formula	space group	system	functional	V/N [A^3/atom]	measured
TiGe3	No. 139	-	PET-OMat-S (machine-learned potential)	17.2	-
2H-SnS2	-	uniaxial [1-100] strain of -2.25%	PBE+D3(BJ)	22.3	-
PdAgSn2	No. 164	-	r2SCAN	21.5	-
LiBGeO4	No. 82	under an applied pressure of 6 GPa	rev-vdW-DF2	9.6	LiBGeO4 (I-4) at ambient pressure: volume = 9.99 Å³/atom (diffraction)
ScGaAl2N4	No. 99	uniaxial [001] strain of -1%	PET-MAD-S 1.6 (machine-learned potential)	9.3	-
HfSiC2	No. 160	-0.5% (0001) biaxial strain	PBEsol	12.9	-
ε-HfH2	I4/mmm	-	PBEsol	8.5	volume = 8.77 Å³/atom (diffraction)
YTi3N4	No. 221	-	PBEsol	10.6	-
minrecordite CaZnC2O6	-	-	PBEsol	10.6	-
YHg2	P6/mmm	-	PBEsol	23.1	volume = 23.23 Å³/atom (diffraction)
SnSi5	I-4m2	+3% biaxial strain in the (001) plane	r2SCAN	23.1	-
Al3GaN4	No. 115	-	LDA	10.6	-
Hf2Pd	I4/mmm	+1% biaxial strain in the (001) plane	PBE	19.7	unstrained Hf2Pd (I4/mmm): volume = 19.48 Å³/atom (diffraction)
cubic Li3Sb	-	uniaxial [110] strain of -1.6%	PET-OMat-S+D3(BJ) (machine-learned potential)	15.9	unstrained Li3Sb (Fm-3m): volume = 17.75 Å³/atom (diffraction)
GaP	-	-3% (111) biaxial strain	GFN1-xTB (tight binding)	21.5	unstrained GaP (F-43m): volume = 20.24 Å³/atom (diffraction)
YAg2Sn	No. 225	-	LDA	19.9	-
AlSb	F-43m	+0.75% uniaxial strain along [111]	optB88-vdW	30.2	unstrained AlSb (F-43m): volume = 28.86 Å³/atom (diffraction)
antifluorite Li2Se	-	-2% (111) biaxial strain	MS2	17.2	unstrained Li2Se (Fm-3m): volume = 18.05 Å³/atom (diffraction)
D03 TaW3	-	-	PBEsol	16.1	-
ScGaAlN3	P3m1	-	PET-MAD-S 1.6 (machine-learned potential)	9.6	-
V2CN	No. 187	-	optB88-vdW	10.4	-
InSb	-	-	r2SCAN+rVV10	34.8	volume = 33.98 Å³/atom (diffraction)
TiCu2Al	No. 225	-	PET-OMAD-S (machine-learned potential)	13.2	volume = 13.66 Å³/atom (diffraction)
CsCl-type RuSi	No. 221	-	r2SCAN	12.4	-
In	No. 64	-	optB88-vdW	30.4	In (I4/mmm): volume = 26.02 Å³/atom (diffraction)
LiZnGe	P63mc	-	MACE-MPA-0 (machine-learned potential)	16.7	LiZnGe (P-6m2): volume = 16.49 Å³/atom (diffraction)
half-Heusler LiZnP	-	uniaxial [001] strain of -1.5%	rev-vdW-DF2	15.7	unstrained LiZnP (F-43m): volume = 16.08 Å³/atom (diffraction)
AgZn	No. 227	-	PET-OMat-S (machine-learned potential)	16.4	AgZn (Pm-3m): volume = 15.72 Å³/atom (diffraction)
GaAs	-	under an applied pressure of 2 GPa	PET-OMAD-S (machine-learned potential)	22.1	GaAs (F-43m) at ambient pressure: volume = 22.59 Å³/atom (diffraction)
RuCoAl2	P4/mmm	-	PBEsol	12.3	-
Li3Si	No. 221	-	PBEsol	15.0	-
IrO2	No. 136	under an applied pressure of 12 GPa	PBEsol	10.2	IrO2 (P42/mnm) at ambient pressure: volume = 10.68 Å³/atom (diffraction)